Compound; Space group; System; Theory; Remark; Result; measured
trigonal WMoSTe3; P3m1, No. 156; neutral copper at an interstitial site (Cu_i), 24-atom cell; MS2; -; "theoretical width of the largest electronic gap close to EF 0.334 eV; theoretical energy gap between occupied and unoccupied states 0.000 eV"; -
monoclinic LaTaO4; P21/c; neutral Ta vacancy, 24-atom cell; LDA; -; "theoretical width of the largest electronic gap close to EF 2.452 eV; theoretical energy gap between occupied and unoccupied states 0.744 eV"; -
rhombohedral Cd5Zn2SSe6; R3m, No. 160; -; B3LYP; -; "theoretical width of the largest electronic gap close to EF 1.892 eV; theoretical energy gap between occupied and unoccupied states 1.892 eV"; -
rhombohedral PbCdSeTe; R3m, No. 160; neutral lead vacancy defect (VPb), under +3% of biaxial strain in the (0001) plane (on the ordered crystal's own axes), 28-atom cell; PBE; -; "theoretical width of the largest electronic gap close to EF 0.584 eV; theoretical energy gap between occupied and unoccupied states 0.000 eV"; -
orthorhombic LaTaN2O; Fmmm, No. 69; carbon-on-nitrogen substitution (CN) (6-fold site), 6.25% C; PBE; doubtful: the moment doesn't fit the electron count, so bands are partly filled on this k-mesh; "theoretical width of the largest electronic gap close to EF 0.233 eV; theoretical energy gap between occupied and unoccupied states 0.000 eV"; undoped LaTaN2O (C2/m): band gap 1.99 eV (powder, diffuse reflectance)
scheelite SrWO4; I41/a; neutral W vacancy, 24-atom cell; PBE; -; "theoretical width of the largest electronic gap close to EF 1.500 eV; theoretical energy gap between occupied and unoccupied states 1.500 eV"; -
PbSn3O4; -; nanosheet; HSE06; -; "theoretical width of the largest electronic gap close to EF 3.637 eV; theoretical energy gap between occupied and unoccupied states 3.637 eV"; -
Pb2SeTe; R-3m; -; HSE06@PBE; -; "theoretical width of the largest electronic gap close to EF 0.930 eV; theoretical energy gap between occupied and unoccupied states 0.930 eV"; PbSe0.5Te0.5 (alloy, Fm-3m): band gap 0.3 eV (300 K, optical gap)
alpha-Rh2O3; -; -; TPSS; -; "theoretical width of the largest electronic gap close to EF 0.785 eV; theoretical energy gap between occupied and unoccupied states 0.785 eV"; optical gap 1.22 eV (Rh2O3-I, corundum, indirect, weak transition near 830 nm, reflectance)
trigonal InGa2N3; P3m1, No. 156; -; HSE06@PBE; -; "theoretical width of the largest electronic gap close to EF 1.609 eV; theoretical energy gap between occupied and unoccupied states 1.609 eV"; -
HfSiO4; F-43m; Al substituting for Si, 1 in 4; BLYP; -; "theoretical width of the largest electronic gap close to EF 4.630 eV; theoretical energy gap between occupied and unoccupied states 0.000 eV"; undoped HfSiO4 (amorphous): band gap 6.0 eV
B1 SrO; -; silver-on-strontium substitution (AgSr), 25% Ag; HSE06; -; "theoretical width of the largest electronic gap close to EF 0.888 eV; theoretical energy gap between occupied and unoccupied states 0.000 eV; max. atomic spin moment ms 0.296 μB"; undoped SrO (Fm-3m): band gap 5.8 eV
monoclinic SnGeSiN4; Pm, No. 6; -; HSE06@PBE; -; "theoretical width of the largest electronic gap close to EF 3.018 eV; theoretical energy gap between occupied and unoccupied states 3.018 eV"; -
orthorhombic Cd3Se2Te; Cmc21, No. 36; -; PBE0; -; "theoretical width of the largest electronic gap close to EF 2.329 eV; theoretical energy gap between occupied and unoccupied states 2.329 eV"; -
CuGaSSe; I212121; Zn substituting for Ga, 1 in 8; LDA; -; "theoretical width of the largest electronic gap close to EF 0.221 eV; theoretical energy gap between occupied and unoccupied states 0.000 eV"; undoped CuGaSSe (I-42d): optical gap 1.92 eV (temperature not clearly stated, probably 77 K, absorption)
orthorhombic GeSi3O8; Cmmm, No. 65; neutral antisite germanium on the silicon sublattice (GeSi) (site 1 of 2), 24-atom cell; HSE06@PBE; -; "theoretical width of the largest electronic gap close to EF 5.796 eV; theoretical energy gap between occupied and unoccupied states 5.796 eV"; -
MgSn5O6; Cm; neutral Sn vacancy (site 5 of 5), 36-atom cell; HSE06+D3(BJ)-ATM; -; "theoretical width of the largest electronic gap close to EF 1.126 eV; theoretical energy gap between occupied and unoccupied states 0.000 eV"; -
orthorhombic Sn2SiGeO8; Immm, No. 71; -; mBJ; -; "theoretical width of the largest electronic gap close to EF 3.353 eV; theoretical energy gap between occupied and unoccupied states 3.353 eV"; -
trigonal Al2AsP; P3m1, No. 156; -; HSE06@PBE; -; "theoretical width of the largest electronic gap close to EF 1.913 eV; theoretical energy gap between occupied and unoccupied states 1.913 eV"; -
Al2SeS; -; nanosheet; LDA; -; "theoretical width of the largest electronic gap close to EF 1.992 eV; theoretical energy gap between occupied and unoccupied states 1.992 eV"; -
InGaO3; Cm; As substituting for O (next to 2 Ga), 1 in 18; r²SCAN; -; "theoretical width of the largest electronic gap close to EF 0.920 eV; theoretical energy gap between occupied and unoccupied states 0.000 eV"; undoped InGaO3 (β-Ga2O3 type, C2/m): band gap 3.3 eV (approximate)
tetragonal SnGeO4; I-4m2, No. 119; neutral antisite tin on the germanium sublattice (SnGe), 30-atom cell; PBE0@PBE; -; "theoretical width of the largest electronic gap close to EF 3.627 eV; theoretical energy gap between occupied and unoccupied states 3.627 eV"; -
rhombohedral Sc3Al2GaN6; R3, No. 146; neutral nitrogen vacancy defect (VN) (site 2 of 4), 24-atom cell; HSE06; -; "theoretical width of the largest electronic gap close to EF 1.306 eV; theoretical energy gap between occupied and unoccupied states 0.899 eV; total spin magnetic moment of the cell 1 μB; max. atomic spin moment ms 0.068 μB"; -
SnGe2Si2; Cm; neutral Si-on-Ge antisite (next to 3 Si and 1 Sn), 30-atom cell; HSE06@PBE; -; "theoretical width of the largest electronic gap close to EF 0.767 eV; theoretical energy gap between occupied and unoccupied states 0.767 eV"; -
monoclinic Cd3Zn2S4Te; Cm, No. 8; beryllium-on-zinc substitution (BeZn) (next to 1 S and 3 Te), 1 in 6; HSE06@PBE; -; "theoretical width of the largest electronic gap close to EF 1.513 eV; theoretical energy gap between occupied and unoccupied states 1.513 eV"; -
tetragonal KHF2; -; -; AM05; -; "theoretical width of the largest electronic gap close to EF 7.304 eV; theoretical energy gap between occupied and unoccupied states 7.304 eV"; -
monoclinic LaYNb2O8; C2, No. 5; neutral antisite lanthanum on the niobium sublattice (LaNb) (site 2 of 2), 24-atom cell; HSE06@PBE; -; "theoretical width of the largest electronic gap close to EF 3.103 eV; theoretical energy gap between occupied and unoccupied states 1.873 eV; total spin magnetic moment of the cell 2 μB; max. atomic spin moment ms 0.295 μB"; -
orthorhombic CdInAlO4; Imma, No. 74; thallium-on-cadmium substitution (TlCd), 1 in 4; PBE; -; "theoretical width of the largest electronic gap close to EF 0.678 eV; theoretical energy gap between occupied and unoccupied states 0.000 eV"; -
SiGe; P3m1; In substituting for Si (site 2 of 4), 1 in 16; PBE0; -; "theoretical width of the largest electronic gap close to EF 0.455 eV; theoretical energy gap between occupied and unoccupied states 0.000 eV"; Si0.5Ge0.5 (alloy, amorphous): optical gap 1.43 eV (film, hydrogenated a-Si,Ge:H, about 50 at.% Ge, magnetron sputtered, Tauc plot)
alpha-Ga2O3; R-3c; -; HSE06@PBE; -; "theoretical width of the largest electronic gap close to EF 4.404 eV; theoretical energy gap between occupied and unoccupied states 4.404 eV"; band gap 5.1 eV (α, corundum)
tetragonal Na4BaS2I2; P4/mmm, No. 123; tellurium-on-iodine substitution (TeI) (4-fold site), 25% Te; LDA (VWN); -; "theoretical width of the largest electronic gap close to EF 2.015 eV; theoretical energy gap between occupied and unoccupied states 0.000 eV"; -
monoclinic GaAlAs2; Cm, No. 8; under -0.8% of biaxial strain in the (100) plane ({0001} on the underlying hexagonal axes); PBEsol; -; "theoretical width of the largest electronic gap close to EF 0.965 eV; theoretical energy gap between occupied and unoccupied states 0.965 eV"; -